vdW-DF3-opt2 run on GaHg3La4 in #166 finished: formation energy = -0.5 eV/atom
N12-SX run on AlCuTe2 in #115 finished: computed smallest direct gap = 1.733 eV [expt.: AlCuTe2 (I-42d): band gap 2.06 eV]
r2SCAN+rVV10 run on AlBN2 in Cm, +1.5% biaxial strain in the (001) plane finished: energy relative to the unstrained cell = 6.414 meV/atom, mean in-plane stress, positive in tension = 7.863 GPa
PBEsol run on Au2InY3 in #123, +1% biaxial strain in the (100) plane finished: lowest optical phonon at the zone centre (negative if imaginary) = 46.26 cm⁻¹
PBEsol run on CaHN in I4mm, on the lattice of SrHN finished: lowest optical phonon at the zone centre (negative if imaginary) = 32.49 cm⁻¹, mean electronic relative permittivity = 4.794, long-wavelength refractive index (mean over directions) = 2.190, birefringence (extraordinary less ordinary index) = -0.159
PET-MAD-S 1.6 (machine-learned potential) run on C6HfMo3Ta2 in #123 finished: elastic constant C44 = 80.52 GPa, Poisson's ratio (Hill average) = 0.305, longitudinal speed of sound in a polycrystal = 6.244 km/s, transverse speed of sound in a polycrystal = 3.308 km/s, elastic Debye temperature = 496.9 K
rigid-ion Morse (force field) run on Ruddlesden-Popper Ba2O4Sn, -0.5% uniaxial strain along [001] finished: volume = 16 Å³/atom [expt.: unstrained Ba2O4Sn (I4/mmm): volume 16.17 Å³/atom (diffraction)]
r²SCAN run on Al3As2P in #44, +1.5% biaxial strain in the (001) plane finished: longest distance from P to its first shell of neighbours = 2.405 Å, strain normal to the (001) plane = -1.468 %
HSE06 run on KRbSnZn in #11, +3.6% biaxial strain in the (001) plane (remark: without LO-TO splitting) finished: highest zone-center phonon = 227 cm-1
rSCAN run on SbSc2Te in #123 finished: volume = 25 Å³/atom
r²SCAN run on HfNiZn in #107 finished: resistivity times mean free path, ρλ (in the basal plane) = 18.68 10⁻¹⁶ Ω m², resistivity times mean free path, ρλ (along c) = 27.86 10⁻¹⁶ Ω m²
r2SCAN+rVV10 run on Cs2PbSb2Sn in #6 finished: computed band gap = 0.5 eV